SnC2O6 (C222) by MACE-MPA-0 (machine-learned potential) (remark: doubtful: it relaxed to a cell whose proportions differ from the given one's by over 8%) => heat of formation -1.05 eV/atom
Cd2ZnTe3 (Imm2), -1% equibiaxial strain in (010) by DFT-PBEsol => largest Zn–ligand distance in the first coordination shell 2.644 Å, (010) out-of-plane strain 0.887 %
Zr3Sn3N8 (R3) by MACE-MPA-0 (machine-learned potential) (remark: without LO-TO splitting) => maximum zone-center phonon frequency (no LO-TO splitting) 613 cm^-1
Zr2TiSiO8 (I-4) by DFT-PBEsol => calculated band gap Eg 3.03 eV
KCuCoF5 (Imma) by PBE+U => maximum atom-resolved spin moment 2.750 μB
MgAl2SnO6 (R32), at a pressure of 8 GPa by DFT (r2SCAN) => calculated band gap Eg 2.40 eV
Ba2HgFeS4 (P4/mmm), +0.5% equibiaxial strain in (110) by DFT-PBE (remark: doubtful: it includes the strain energy of another functional's geometry) => strain energy Es -3.870 meV/atom
MoTe2, sheet, +4.5% uniaxial strain in its plane, at right angles to a shortest lattice vector by SevenNet-l3i5 (machine-learned potential) => strain energy Es 9.298 meV/atom, in-plane uniaxial stress (+ tensile, − compressive) 1.812 N/m
lithium indate (R-3m), uniaxially strained by +0.75% along [0001] by PET-OMAD-S (machine-learned potential) => strain energy Es 0.243 meV/atom, uniaxial stress (+ tensile, − compressive) 0.946 GPa
Ba2MgS3 (P-6) by DFT-PBE => heat of formation -1.53 eV/atom
scandium orthoaluminate (R3c) by RPBE (remark: doubtful: it includes the strain energy of another functional's geometry) => heat of formation -3.03 eV/atom
TiCo2Nb (P4/mmm) by DFT-PBEsol (remark: not the ground state) => heat of formation -0.20 eV/atom
vacancy-ordered double perovskite cesium chlorostannate by DFT (LDA) => V/N 28.0 Å³ per atom [experiment: volume 30.77 Å³/atom (diffraction)]
TiVO4 (Cmmm), -0.8% equibiaxial strain in (100) by DFT-PBEsol => unit cell dimension a 6.459 Å, unit-cell edge length b 6.449 Å, lattice parameter c 2.852 Å, density ρ 4.552 g/cc, avg. NN distance rNN 1.911 Å, distance from oxygen to the closest atom in its first coordination shell 1.896 Å
α-PbO2-type SnO2 (Pbcn) by DFT-PBEsol => calculated band gap Eg 1.25 eV [experiment: SnO2 (Pbcn): band gap 3.74 eV (film, optical transmission)]
α-tungsten monoboride, -1% equibiaxial strain in (001) by DFT (LDA) => (001) out-of-plane strain 0.876 %
MgCdZn2O4 (P1), P1 atomic arrangement with 73% mixed pairs by PBEsol+D3 (remark: doubtful: it includes the strain energy of another functional's geometry) => energy relative to the Cm ordering -9.392 meV/atom
TlLi2CuS2 (P-6m2) by DFT (LDA) => electronic DOS in a window of about ±0.2 eV centered on the Fermi energy 0.149 states/eV per atom
Bi2O2Te (R3m), at 4 GPa by r²SCAN+rVV10 => calculated band gap Eg 0.43 eV
RbMoRuAs2 (I-4m2) by DFT-PBE => calculated band gap Eg 0.00 eV
Sc4Se3Te3 (P2/m) by SevenNet-l3i5 (machine-learned potential) (remark: doubtful: it includes the strain energy of another functional's geometry) => heat of formation -1.41 eV/atom
half-Heusler TaFeSb by DFT (r2SCAN) => CBM effective mass 0.35 mₑ
FeMoPBi (P3m1) by MACE-MPA-0 (machine-learned potential) (remark: without LO-TO splitting) => maximum zone-center phonon frequency (no LO-TO splitting) 346 cm^-1
rhombohedral lithium metaniobate (R3c), -1.5% equibiaxial strain in (10-10) by DFT-PBEsol => static dielectric constant ε0 38.6 [experiment: unstrained LiNbO3 (R3c): static permittivity 28 (single crystal, along polar axis)]